Simulation summary

As measured, GeO2 (P42/mnm) has a volume of 9.22 Å³/atom (diffraction).
Task: estimate the PBEsol result for beta-cristobalite-type GeO2 [I-42d, #122].
Answer: volume 16 Å³ per atom

Q: What does PET-OMat-S (machine-learned potential) give for ordered Hf0.5Ti0.5Ge [P4/mmm, #123]?
A: The volume is 19 Å³ per atom.

Q: What does r2SCAN give for delta-Al3Ni2 [P-3m1, #164]?
A: The volume is 14 Å³ per atom.

Q: What does HSE06@PBE give for Be2HgS3 [P3m1, #156]?
A: The computed lowest direct bandgap is 2.160 eV.

As measured, AlAs (F-43m) has a bulk modulus of 77 GPa (zincblende).
Q: What does PBEsol give for zinc-blende AlAs [F-43m]?
A: The bulk modulus is 72 GPa.

Q: What does PBEsol give for CHfN2Zr2 [P-3m1, #164] (constrained to the HfNb2CN2 lattice)?
A: The phonon-induced electrical resistivity parallel to the basal plane at 300 K is 9.352 μΩ cm, the ρc (phonon-limited, 300 K) is 10.27 μΩ cm, the λe-ph is 0.520 and the electronic mean free path ℓ at 300 K is 9.382 nm.

Experimentally, GaAs (F-43m) at ambient pressure has a volume of 22.59 Å³/atom (diffraction).
Q: What does bond-order (force field) give for zinc-blende GaAs [F-43m] (at 0.5 GPa)?
A: The volume is 23 Å³ per atom.

As measured, Li2S (Fm-3m) at ambient pressure has a bulk modulus of 52 GPa.
Task: estimate the PET-OMAD-S (machine-learned potential) result for antifluorite Li2S (under an applied pressure of 20 GPa).
Answer: bulk modulus 125 GPa